Computed values

C12H20CoN2O12 (space group C2/m), at 1.5 GPa
functional: r2SCAN+rVV10
volume per atom: 8.4 A^3/atom
measured: C12H20CoN2O12 (C2/m) at ambient pressure: volume = 9.18 Å³/atom (293 K, diffraction)

TiMnTe4 (space group C2/m), at 8 GPa
functional: rev-vdW-DF2
volume per atom: 22.2 A^3/atom

Ag4Mg5Tl (space group P4/mmm), +1.5% biaxial strain in the (001) plane
functional: GGA-PBEsol
volume per atom: 19.2 A^3/atom

tetragonal Sr<sub>2</sub>Ir<sub>4</sub>InGe<sub>3</sub> (space group No. 115)
functional: HSE06
volume per atom: 19.4 A^3/atom

BaCa3Ge4O12 (space group Pm), -1.2% biaxial strain in the (100) plane
functional: rigid-ion Morse (force field)
remark: doubtful
volume per atom: 10.7 A^3/atom

Hg3BiI3 (space group Pm)
functional: r²SCAN
volume per atom: 40.8 A^3/atom

orthorhombic Mg<sub>2</sub>PtPd<sub>3</sub> (space group No. 65), biaxial ε<sub>∥</sub> = +2.25%, (001) plane
functional: GGA-PBEsol
volume per atom: 15.3 A^3/atom

Heusler TaCo<sub>2</sub>Al, biaxial ε<sub>∥</sub> = +1%, (110) plane
functional: MACE-MPA-0 (machine-learned potential)
volume per atom: 13.0 A^3/atom

tetragonal GeCO<sub>4</sub> (space group No. 82)
functional: MACE-MPA-0 (machine-learned potential)
volume per atom: 11.8 A^3/atom

trigonal MoRuIrO<sub>6</sub> (space group No. 164), P-3m1 atomic arrangement with 33% mixed pairs
functional: GGA-PBEsol
remark: not the ground state
volume per atom: 9.6 A^3/atom

tetragonal calcium titanium trioxide (space group No. 140), uniaxial strain ε = -0.75% along [110]
functional: SOGGA11
volume per atom: 11.5 A^3/atom
measured: unstrained CaTiO3 (I4/mcm): volume = 11.76 Å³/atom (298 K, diffraction)

tetragonal Ru<sub>2</sub>Co<sub>11</sub>NiZn<sub>2</sub> (space group No. 139), biaxial ε<sub>∥</sub> = -2%, (001) plane
functional: GGA-PBEsol
volume per atom: 10.8 A^3/atom